RbInTe2 in I4/mcm; HSE06; calculated direct band gap: 2.17 eV
GeSi$_3$O$_5$ in Cmc2$_1$; HSE06; ΔH$_f$: -1.40 eV atom⁻¹
Ba2BiNbO6 in R-3, (11-20) surface; r²SCAN; VBM depth below vacuum: 5.65 eV
In$_3$HgIr in Pm$\bar{3}$m, (100) slab; RPBE; energy of hydrogen adsorption with the revised Perdew–Burke–Ernzerhof (RPBE) functional: -0.55 eV
V$_{36}$C$_{23}$S in Pmm2, spin polarization neglected; r²SCAN; volume: 9.8 Å^3/atom
Sn$_4$TiO$_{10}$ in P$\bar{1}$, F$_\text{i}$; the study of a defect in HSE06 (with r²SCAN's lattice and size correction); HSE06 donor charge transition level below the conduction band minimum: 1.55 eV; HSE06 acceptor ionisation energy of the defect, measured from the top of the valence band: 2.16 eV; deepest defect level from the nearest band edge (HSE06): 1.55 eV
Heusler Co2HfSn in Fm-3m; r²SCAN; largest atom-resolved magnetic moment: 1.23 μ_B; volume magnetization μ$_{0M}$: 0.39 T; abs(P(E$_F$)): 100 %; energy change from FM to the most stable non-FM ordering: 126 meV per magnetic atom; vs measured: saturation moment per atom 0.3925 μB
In$_7$CoBi$_8$O$_{24}$ in P1, spin polarization neglected; r²SCANh; ΔH$_f$: -1.46 eV atom⁻¹
VFe$_2$Se$_3$ in Pmmn; r²SCAN+rVV10; ΔH$_f$: -0.52 eV atom⁻¹
L12 AuCu$_3$ in Pm$\bar{3}$m, (111) slab; the study of adsorption in HSE06+D4 (starting from r²SCAN's structures); ΔE$_{ads}$ of H (HSE06-D4): -0.34 eV; ΔE$_{ads}$ of S (HSE06-D4): -1.33 eV; E$_{ads}$(H) − E$_{ads}$(S) (HSE06+D4): 0.99 eV
Ti$_2$SiAs$_3$ in P$\bar{4}$m2; r²SCAN; modulus of rigidity: 75 GPa; elastic modulus (E): 187 GPa
GaIr$_2$Y$_2$ in Immm; GGA-PBEsol; ΔH$_f$: -0.85 eV atom⁻¹
ordered AgGaTe$_{0.5}$Se$_{1.5}$ in C2, (001) slab; r²SCAN; surface energy σ: 0.32 J/m^2
orthorhombic perovskite lanthanum indium oxide, start: r²SCAN; G0W0 from r²SCAN; minimum direct G0W0 band gap (r2SCAN starting point): 4.73 eV; direct QP gap minus fundamental QP gap (G_0W_0 from r2SCAN): 0.00 eV
post-perovskite RhCaO$_3$, (001) slab, sites: 1; RPA, on RPBE's structures; ΔE_H* (RPA): -1.62 eV; RPA adsorption energy of CH$_3$: -0.75 eV; RPA relative adsorption energy E$_{ad}$(H) − E$_{ad}$(CH$_3$): -0.87 eV
ilmenite-type lithium metaniobate, F$_\text{i}$; r²SCAN (remark: with the framework broken); binding energy of a single interstitial F atom: 0.09 eV